{"formula": "AlN", "sg": "F-43m", "xc": "DFT-LDA", "calculated E_gap [eV]": 3.25, "experimental value": "band gap 5.34 eV (zinc blende, indirect)"}
{"formula": "NaCl", "xc": "DFT-LDA", "calculated E_gap [eV]": 5.17, "experimental value": "band gap 8.75 eV (rock salt, mostly low-temperature values)"}
{"formula": "ordered Ge0.5Si0.5C", "sg": "R3m", "case": "+3% equibiaxial strain in (0001)", "xc": "LDA (VWN)", "calculated E_gap [eV]": 0.67}
{"formula": "ordered AlAs0.5P0.5", "sg": "P-4m2", "case": "periodic 4/4 multilayer", "xc": "r2SCANh", "calculated E_gap [eV]": 2.15}
{"formula": "MgO", "xc": "PBE0@PBE", "calculated E_gap [eV]": 7.21, "experimental value": "band gap 7.8 eV"}
{"formula": "Rb2PtC2", "sg": "P-3m1", "case": "+3% biaxial strain in the (0001) plane", "xc": "GGA-PBEsol", "calculated E_gap [eV]": 0.94}
{"formula": "ZrTi2NbN4", "sg": "P4mm", "xc": "GGA-PBE", "calculated E_gap [eV]": 0.00}
{"formula": "NaNCO", "sg": "R3m", "case": "P = 5 GPa", "xc": "HSE06@PBE", "calculated E_gap [eV]": 6.11}
{"formula": "rock-salt TaC", "xc": "LAK", "calculated E_gap [eV]": 0.00}
{"formula": "fluorite-type LaH2", "sg": "Fm-3m", "case": "+0.5% biaxial strain in the (001) plane", "xc": "r²SCAN", "calculated E_gap [eV]": 0.00, "experimental value": "unstrained LaH2 (Fm-3m): band gap 0 eV (metallic, no gap)"}
{"formula": "C", "sg": "R-3m", "case": "-2% equibiaxial strain in (0001)", "xc": "HSE", "calculated E_gap [eV]": 0.00, "experimental value": "unstrained C (diamond, Fd-3m): band gap 5.48 eV (298 K)"}
{"formula": "SnSiO4", "sg": "I-4", "xc": "LDA+U", "calculated E_gap [eV]": 3.37}